| Formula | Space group | Case | observed | Functional | Remark | Result |
|---|---|---|---|---|---|---|
| NaCuBi2O2S2 | P-4m2 | - | - | WC | - | hole mass (harmonic mean over directions) 0.833 m_e |
| Rb2TlCl5 | I4mm, No. 107 | - | - | r2SCAN+D3(BJ) | - | median energy of the optical transitions 9.147 eV |
| Sn3Si5C8 | P3m1 | - | - | LDA | - | density of states within about 0.4 eV of the Fermi level 0.186 states/eV per atom |
| ZnAuAg3 | Cm | Cm order with 100% unlike pairs | - | N12 | - | theoretical band gap 0.00 eV |
| La4RhAg2In | R-3m, No. 166 | - | - | PBEsol | - | volume 25.8 Å³ per atom |
| Bi4S3Te3 | Cm | +1.5% biaxial strain in the (0001) plane | unstrained Bi2Te1.5S1.5 (alloy, R-3m): band gap = 0.2 eV (ARPES at 10-80 K) | r2SCAN+D3(BJ) | - | theoretical band gap 0.47 eV |
| CuInSn6 | R-3 | - | - | LDA | - | density of states within about 0.2 eV of the Fermi level 0.463 states/eV per atom |
| Pd20AgAu3 | I4/mmm, No. 139 | - | - | PBEsol | - | volume 14.9 Å³ per atom |
| CoNiAgCu | Pmm2 | - | - | SevenNet-0 (machine-learned potential) | - | volume 12.9 Å³ per atom |
| alpha-bismuth oxide | - | +2% uniaxial strain along [100] | unstrained Bi2O3 (P21/c): volume = 16.47 Å³/atom (diffraction) | r2SCAN | - | volume 16.7 Å³ per atom |
| Ga2Sb2NP3 | P3m1, No. 156 | on the lattice of Ga2Al2NP3 | - | HSE06 | - | theoretical band gap 0.00 eV |
| C24H28N2O4 | C2/c, No. 15 | at 3 GPa | - | vdW-DF-cx | - | mean electron effective mass 1.34 electron masses |
| Pt6AlIn | I4/mmm, No. 139 | - | - | SG4 | - | volume 15.2 Å³ per atom |
| ReMn2Ga | Fm-3m, No. 225 | - | - | BEEF-vdW | - | formation energy -0.02 eV per atom |
| gaspéite (nickel carbonate) | - | +2% uniaxial strain along [1-100] | NiCO3 (R-3c): ordered moment = 1.9 μB (for Ni, at 4.5 K, by neutron diffraction, on a powder) | SCAN | not the ground state | largest spin moment on one atom 1.719 μB |
| Bi2FeAlO6 | P4/mmm, No. 123 | - | - | HSE06 | doubtful | theoretical band gap 1.34 eV |